DFT results

Calculations on disodium tellurate (Na$_2$TeO$_4$) [I4/mmm] with LAK yield a calculated band gap of 2.26 eV. With PET-MAD-S 1.6 (machine-learned potential), we obtain for Cd$_3$YLa$_2$ [P$\bar{3}$m1] a bulk modulus of 52 GPa. With MACE-MPA-0 (machine-learned potential), we obtain for NiCoAs [P4/nmm] a highest zone-centre vibration of the computed cell of 319.3 cm⁻¹. Calculations on TaZrSi [I4/mmm] with HSE12 yield a calculated band gap of 0.00 eV. Calculations on Sc4Se3SCl4 [Fmm2] (-1% biaxial strain in the (001) plane) with r2SCAN+D3(BJ) yield a longest distance from S to its first shell of neighbours of 2.583 Å and a strain normal to the (001) plane of 0.608 %. With hybrid DFT (HSE06), we obtain for GdScO3 [Pnma] (+3% uniaxial strain along [100], other dimensions held) a net moment of 1.40 μB/atom. Calculations on Mo$_3$SSe$_4$Te [Cm] (-2.4% biaxial strain in the (100) plane) with rVV10 yield a volume of 21.3 Å³/atom. With DFT (r2SCAN), we obtain for Ti3WAl2 [P4/mmm] a volume of 16.1 Å³/atom. Calculations on RhLaAs [I4$_1$md] (-0.75% biaxial strain in the (001) plane) with DFT (r2SCAN) yield a lattice constant a of 4.176 Å, a lattice constant c of 15.07 Å, a density of 8.008 g/cm³, a mean distance to the nearest neighbour of 2.704 Å, a shortest distance from Rh to its first shell of neighbours of 2.456 Å and a longest distance from Rh to its first shell of neighbours of 2.473 Å. In experiments on unstrained RhLaAs (I41md), a = 4.187, c = 14.95 Å (diffraction). With rVV10, we obtain for MgRuPtAl [F-43m] a volume of 14.7 Å³/atom. With r2SCAN+SOC, we obtain for SnHgSr [P6$_3$mc] (+2% uniaxial strain along [0001], other dimensions held) a density of states within about 0.2 eV of the Fermi level of 0.121 states/eV per atom, an energy relative to the unstrained cell of 0.795 meV/atom and a uniaxial stress, positive in tension of 0.402 GPa. Calculations on Pt$_3$VY$_2$ [R$\bar{3}$m] with DFT-LDA yield a net moment of 0.20 μB/atom. With DFT (PBEsol), we obtain for Al$_2$Ga$_2$AsSb$_3$ [P3m1] (-2% biaxial strain in the (11-20) plane) a volume of 26.7 Å³/atom. With DFT (r2SCAN), we obtain for Rh$_6$NbHf [P4/mmm] a lattice constant a of 5.501 Å, a lattice constant c of 3.890 Å, a density of 12.54 g/cm³ and a mean distance to the nearest neighbour of 2.727 Å. With DFT (PBEsol), we obtain for PdBaO$_3$ [P6$_3$/mmc] a mean electron mass of 0.96 m_e. With DFT (PBEsol), we obtain for RbCs$_3$Se$_2$ [P$\bar{4}$m2] (at 0.5 GPa) a calculated band gap of 1.79 eV.